First-principles data

rev-vdW-DF2//r2SCAN+rVV10 gives the reaction O-SiMe3* + ZrCl4 → O-ZrCl3* + SiMe3Cl (inhibitor's displacement; following O-H* + SiMe3(NMe2) → O-SiMe3* + HNMe2; the grafted Si is bonded to one O of the surface) on low-cristobalite SiO₂(101) with 4.9 single silanol groups per square nanometre (1.63 nm² cell) (remark: not checked against measurements) an adsorption energy before reaction (negative if bound) of -0.81 eV, a reaction energy (from the separated reactants to the separated products) of -0.22 eV, a reaction energy (from the separated reactants to the adsorbed products, before desorption) of -0.61 eV and a desorption energy of the gaseous product of 0.39 eV. B2GP-PLYP-D3(BJ)//ωB97X-D3(BJ) predicts that the gas-phase dissociative electron attachment e⁻ + GaMe2(OH2) → GaMe(OH2)⁻ (as loosely held pieces) + CH3 (remark: not checked against measurements) has a thermochemical threshold energy at 0 K of 1.46 eV. rev-vdW-DF2 gives IrO2 adsorbed on Ir(211) (remark: this method missed its lab check) an adsorption energy (negative if bound) of -5.39 eV and a formation energy (against Ir(s), H2O(g) and H2(g)) of 0.90 eV. r2SCAN+rVV10 predicts that layered hexagonal Al₀.₇₅Sc₀.₂₅N alloyed with La (12.5% of the cation sublattice), flat layers imposed (stress-free, one quasi-random Al30Sc12La6N48 cell) (remark: not checked against measurements) has a lattice constant a of 3.557 Å and a lattice constant c of 4.357 Å. ωB97M-V/SMD//B3LYP-D4 gives the Si-H cleavage reaction between F⁻(aq) and the Si(GeH₃)₂(SiH₃)-H cluster model of SiGe (3 further explicit waters, etchant at 1 mol/L, associative path) (remark: this method missed its lab check) a gas-phase electronic part of the Gibbs energy barrier at 25 °C of 6.0 kJ/mol, a continuum solvation part of the Gibbs energy barrier at 25 °C of 63.7 kJ/mol, a zero-point part of the Gibbs energy barrier at 25 °C of 1.8 kJ/mol, a thermal enthalpy part of the Gibbs energy barrier at 25 °C of -2.4 kJ/mol and an entropic (-TΔS) part of the Gibbs energy barrier at 25 °C of 60.9 kJ/mol. PBEsol ΔSCF on HSE06 geometries gives an O atom (bonded to 2 Si at 1.62 to 1.67 Å with an angle of 128°; 5.7 Å from the defect's centre; 1.0 Å into the amorphous SiO2 from the interface) at interstitial H (charge -1; 4.5 Å into the Si from the interface) in a stack of SiO2 on Si(110) (remark: atoms' shifts narrowly missed their lab check; one small model of the interface) a core-level O 1s binding-energy shift (relative to the same atom without the defect) of -0.27 eV, an initial-state part of the O 1s shift (relative to the same atom without the defect) of -0.27 eV and a final-state (screening) part of the O 1s shift (relative to the same atom without the defect) of 0.00 eV. scalar-relativistic CCSD(T) predicts that an isolated Cl⁰–Ti⁰ atom pair (lowest electronic state found, head-on collision, by centre-of-mass energy) (remark: not checked against measurements; less sure, as one determinant describes the pair poorly) has a distance of closest approach (at 1 eV) of 1.647 Å and a distance of closest approach (at 3 eV) of 1.581 Å. r2SCAN+rVV10//rev-vdW-DF2 predicts that an adlayer of CO on Ru(0001) (1.02 nm² cell) has a mean adsorption energy per adsorbate (negative if bound) (12.8 per nm²) of -1.94 eV and a mean adsorption energy per adsorbate (negative if bound) (15.7 per nm²) of -1.63 eV. r2SCAN+rVV10 predicts that the etch step (*N)2SiF2 + MeOH(g) → (*N)SiF2(OCH3) + *NH (MeOH breaking the Si-N back bond; once the site has reacted with 1 HF; the site also has a dative bond to *NH2) on NH₂/NH-terminated β-Si₃N₄(0001) (6.0 NH₂/nm², 6.0 NH/nm²) (1.50 nm² cell) (remark: this method missed its lab check on barriers; other bonds change too) has a reverse barrier of 2.41 eV. DFT (r2SCAN) predicts that interstitial N at the Si-terminated CoSi₂(111)/Ru(0001) coincidence interface (one solute atom per 0.86 nm², matched at 7:13 surface cells, rotated by 5.2°, Ru strained by 2% and 2%) (remark: not checked against measurements; an idealized interface, with no sites tried inside the Ru; the conductor would break within itself first) has a free-surface segregation energy from an interstitial site in bulk CoSi2 (negative if bound) (solute on the Ru fracture surface) of -2.99 eV. DFT (r2SCAN) gives a Zn atom (bonded to 3 O; 3.20 Å from the defect) at interstitial H (charge -1; as H on metal; nearest metals In at 1.8 Å, Zn at 2.0 Å, Zn at 2.5 Å, Ga at 3.2 Å and Zn at 3.2 Å) in amorphous InGaZnO4 (cooled at 270 K/ps) (remark: not checked against measurements; a learned potential made the glass; usually not the lowest form at this charge; includes a lasting rearrangement of the glass; without the cell's charged background, about 0.2 eV higher per unit of positive charge; with the core hole its sign may differ) an initial-state Zn 1s binding-energy shift (relative to its element's mean in the defect-free film) of 0.61 eV and an initial-state Zn 1s binding-energy shift (relative to the same atom without the defect) of -0.09 eV. DFT-PBEsol gives an uncharged 180° domain wall in a CuInP2S6-type monolayer of CuInP2Se6 (at +4% biaxial strain, started between two rows of mobile ions, two walls per 4 cells) (remark: not checked against measurements; the wall may be at a saddle, and functionals differ widely) a wall energy (negative if stripes are preferred) of -12.61 meV/Å, a wall width (from the steepest gradient between rows) of 5.7 Å and a peak polar displacement between the walls as a share of the uniform layer's of 1.04. RPBE//rev-vdW-DF2 gives CH₂CH* dissociation to CH₂* + CH* on Al₃Ta(110)-Al an activation barrier from the adsorbed reactant of 1.53 eV. LAK on r2SCAN geometries gives an O atom (bonded to 2 Ga and 2 Zn; 3.61 Å from the defect) at an O vacancy holding two H (charge +2; as one H on metal and a hydroxyl; the missing O was bonded to 1 In and 3 Zn; nearest metals Zn at 2.0 Å, Zn at 2.0 Å, In at 2.1 Å, Zn at 2.4 Å and Zn at 3.6 Å) in amorphous indium gallium zinc oxide with an atomic ratio of In:Ga:Zn = 1:1:2 (remark: such values missed their lab check; a learned potential made the glass) a quadrupole coupling C_Q of ¹⁷O of 1.98 MHz. DFT (r2SCAN) predicts that germanium (Ge) [Fd3̄m] (in tension along [110], other stresses relaxed) has a volume change (at 1% tensile strain) of 0.6 %, a volume change (at 2.5% tensile strain) of 1.6 %, a volume change (at 5% tensile strain) of 3.1 %, a volume change (at 7.5% tensile strain) of 4.5 %, a volume change (at 10% tensile strain) of 5.8 % and a volume change (at 12.5% tensile strain) of 7.1 %. DFT (r2SCAN) predicts that wurtzite-structure AlN with 16.7% of its cation sites occupied by Y ((0001) film at 0% biaxial strain, one quasi-random Al40Y8N48 cell) (remark: not checked against measurements) has a lattice constant a of 3.228 Å and a lattice constant c of 5.084 Å. rev-vdW-DF2 gives the Pd-Al compound Pd₅Al [Pnma] a highest phonon frequency, without LO-TO splitting of 307 cm-1, a zero-point energy of 0.030 eV/atom and a vibrational entropy at 298 K per mole of formula units of 207.3 J/(mol K). r2SCAN with HSE06 band edges gives Rh on the Si site (Rh_Si) in 3C-carborundum (in the growth that favours it most, with chemical potentials relative to the elements of -1.1 eV for Rh and -0.59 eV for Si) (remark: not checked against measurements) a formation energy with Fermi level at valence band top (charge +1) of 3.09 eV, a formation energy with Fermi level at valence band top (charge -1) of 7.28 eV and a formation energy with Fermi level in mid gap of 4.20 eV. rev-vdW-DF2 predicts that Al(N(CH₃)₂)(ads) → Al(ads) + N(CH₃)₂(ads) on W(110) has a Al-N distance in the transition state (breaking bond) of 2.88 Å, a magnitude of the transition state's imaginary frequency (rigid slab) of 101 cm-1, a net Bader charge on the adsorbate in the transition state of 0.26 e and a zero-point correction to the forward barrier of -0.04 eV. rev-vdW-DF2 predicts that Ag on S's site in free-standing monolayer 2H-MoS2 (remark: a lower bound, as the guest's own compounds aren't counted; not checked against measurements) has a formation energy when neutral (Mo-rich, with Ag from fcc Ag) of 2.00 eV and a formation energy when neutral (S-rich, with Ag from fcc Ag) of 3.34 eV. LAK on r2SCAN geometries predicts that an In atom (bonded to 4 O; 2.87 Å from the defect) at an O vacancy (charge 0; the missing O was bonded to 4 In; nearest metals In at 1.8 Å, In at 2.2 Å, In at 2.9 Å, In at 3.0 Å and In at 3.1 Å) in non-crystalline In₂O₃ (remark: such values missed their lab check, which had only other elements; a learned potential made the glass; it may ionize in a larger cell; includes a lasting rearrangement of the glass) has a quadrupole coupling C_Q of ¹¹⁵In of 205 MHz. DFT (r2SCAN) gives the complex formed by Na on the Mg site and N on the O site (Na_Mg–N_O) in magnesium monoxide (MgO) [Fm3̄m] (charge +3, C1 symmetry, local vibrational mode: the 2nd highest of 3, an asymmetric O-N-O stretch) (remark: its lab check passed, but had no case like this) a harmonic wavenumber of 848 cm-1 and a harmonic wavenumber (¹⁵N in place of ¹⁴N at the defect's N) of 834 cm-1. DFT (r2SCAN) predicts that rhodium telluride (Rh₃Te₂) [Cmcm] (axes a < c < b) has a lattice constant a of 3.716 Å, a lattice constant b of 12.539 Å and a lattice constant c of 7.749 Å. In the lab, Rh3Te2 (Cmcm) shows a = 3.697, b = 12.446, c = 7.694 Å (diffraction, on the paper's own axes). r2SCAN-D4//PBE0-D3(BJ) gives the gas-phase reaction VCl3(OiPr) → VCl3 + OiPr (remark: not checked against measurements) a bond dissociation enthalpy at 298 K of 349.7 kJ/mol.